Q: What does SevenNet-l3i5 (machine-learned potential) give for Hf2SnSiO8 in I-4m2 (+1% biaxial strain in the (001) plane)?
A: The volume is 12.4 Å³/atom.

When unstrained Li2MnF6 (P-3m1) is measured, the volume is 10.44 Å³/atom (diffraction).
Task: estimate the MACE-MPA-0 (machine-learned potential) result for Li<sub>2</sub>MnF<sub>6</sub> in P-31c (+3% uniaxial strain along [0001]).
Answer: volume 11.3 Å³/atom

Task: estimate the SevenNet-0 (machine-learned potential) result for WN in P6<sub>3</sub>/mmc (+0.75% uniaxial strain along [1-100]).
Answer: energy relative to the unstrained cell 0.581 meV/atom and uniaxial stress, positive in tension 2.364 GPa

Task: estimate the PBE0@PBE result for ordered Mg<sub>0.5</sub>Cd<sub>0.5</sub>S in R-3m (+1.5% biaxial strain in the (0001) plane, other dimensions held).
Answer: computed band gap 2.95 eV

Experiment gives CsPb2Cl5 (I4/mcm) a volume of 30.19 Å³/atom (223 K, diffraction).
Task: estimate the DFT (PBE) result for tetragonal CsPb2Cl5 in I4/mcm.
Answer: volume 30.4 Å³/atom

Task: estimate the DFT (PBEsol) result for Mn<sub>2</sub>NiCo in C2/m (at 7.5 GPa).
Answer: volume 9.9 Å³/atom

Task: estimate the DFT-LDA result for SnS2 in I4/m (+1.5% uniaxial strain along [001], other dimensions held).
Answer: energy relative to the unstrained cell 1.949 meV/atom and uniaxial stress, positive in tension 1.525 GPa

Q: What does revPBE give for CuTaCo2 in P4/mmm (on the lattice of TiTaCo2)?
A: The magnetic moment is 0.00 μB/atom.

Q: What does DFT (PBEsol) give for PdP<sub>2</sub> in C2/c (on the lattice of NiP2)?
A: The bulk modulus is 220 GPa.

Q: What does PET-OMat-S (machine-learned potential) give for gamma-Nb<sub>4</sub>N<sub>3</sub> (+2% biaxial strain in the (100) plane)?
A: The volume is 12.6 Å³/atom.

Q: What does DFT (PBE) give for YAl3N4 in Pm-3m?
A: The electron effective mass is 0.32 m_e.

Task: estimate the DFT (PBE) result for Ir<sub>5</sub>NiIn<sub>2</sub>C<sub>2</sub> in P4/mbm.
Answer: largest spin moment on one atom 0.000 μB

Task: estimate the AM05 result for AgCuCl2 in P3m1 (+3.6% biaxial strain in the (0001) plane, other dimensions held).
Answer: hole mass (harmonic mean over directions) 1.199 m_e, energy relative to the unstrained cell 11.93 meV/atom and mean in-plane stress, positive in tension 2.210 GPa

Task: estimate the PET-OMat-S (machine-learned potential) result for ZrV<sub>6</sub>N<sub>7</sub> in R-3.
Answer: formation energy -1.12 eV/atom

Q: What does DFT (PBE) give for a sheet of HfTiSe2Te2 (+0.5% uniaxial strain along a shortest lattice vector)?
A: The lattice constant a is 3.782 Å, the lattice constant b is 6.513 Å, the mean distance to the nearest neighbour is 2.670 Å, the height between the outermost atoms is 3.346 Å, the shortest distance from Hf to its first shell of neighbours is 2.628 Å and the longest distance from Hf to its first shell of neighbours is 2.906 Å.

Q: What does PBE+D3(BJ) give for MoReS<sub>3</sub>Te in P3m1 (-1.5% biaxial strain in the (0001) plane)?
A: The computed band gap is 0.00 eV.